Calculated properties

* Hf<sub>2</sub>MoMn<sub>3</sub> (space group R-3m): r²SCAN (remark: doubtful) volume 15.6 A^3/atom
* C14H10N4Se4 (space group P-1): LDA N(E) within ~0.4 eV of E<sub>F</sub> 0.125 states/eV per atom
* Ta5VPd2 (space group P-4m2): MACE-MPA-0 (machine-learned potential) E<sub>form</sub> -0.15 eV atom⁻¹
* BaB2O4 (space group R3c), +2% uniaxial strain along [0001], other dimensions held: HSE06 theoretical lowest direct band-gap energy E<sub>dir</sub> 6.580 eV
* Sc<sub>4</sub>ZrCd<sub>5</sub> (space group P4/mmm): r²SCAN+D3(BJ) E<sub>form</sub> -0.30 eV atom⁻¹
* RhCo<sub>7</sub> (space group Fm-3m): PET-OMat-S (machine-learned potential) volume 11.4 A^3/atom
* ordered GaP<sub>0.4</sub>As<sub>0.2</sub>Sb<sub>0.4</sub> (space group I-4m2): r²SCAN strong-absorption onset (α = 10 μm⁻¹) 1.954 eV, reflectivity at 589 nm 38.23 %, optical constant n at 589 nm 4.137, extinction coefficient k at 589 nm 0.633, optical constant n at 193 nm 1.208, extinction coefficient k at 193 nm 2.605
* CuAlF<sub>4</sub> (space group P-43m), under 4 GPa pressure: r²SCAN volume 12.8 A^3/atom
* Sc<sub>2</sub>Cu<sub>11</sub>AuIn<sub>2</sub> (space group I4/mmm): PBEsol volume 14.0 A^3/atom
* InBiTa<sub>2</sub>O<sub>8</sub> (space group I-4): GAM E<sub>form</sub> -1.93 eV atom⁻¹
* NaIn<sub>3</sub>As<sub>2</sub>Se<sub>2</sub> (space group P-4m2): PBE0 theoretical lowest direct band-gap energy E<sub>dir</sub> 1.765 eV
* ordered MgSn<sub>0.5</sub>Si<sub>0.5</sub>As<sub>2</sub> (space group I-4), biaxially strained by +2% in the (100) plane: PET-MAD-S 1.6 (machine-learned potential) volume 26.0 A^3/atom
* TaTi<sub>3</sub>C<sub>2</sub>V<sub>2</sub> (space group Pmm2): PET-OMat-S (machine-learned potential) E<sub>form</sub> 0.15 eV atom⁻¹
* EuCu4Sn2 (space group I4/mcm): PBEsol N(E) within ~0.4 eV of E<sub>F</sub> 1.147 states/eV per atom, near-E<sub>F</sub> spin polarization 75.45 %, maximum local spin moment 6.808 μB
* ZrNbGa<sub>4</sub> (space group P6/mmm): r²SCAN+SOC N(E) within ~0.2 eV of E<sub>F</sub> 0.884 states/eV per atom
* ZrB<sub>12</sub> (space group Fm-3m), biaxially strained by -1.2% in the (111) plane: PBEsol theoretical energy gap 0.00 eV [experiment: unstrained ZrB12 (Fm-3m): band gap = 0 eV (a metal, no gap)]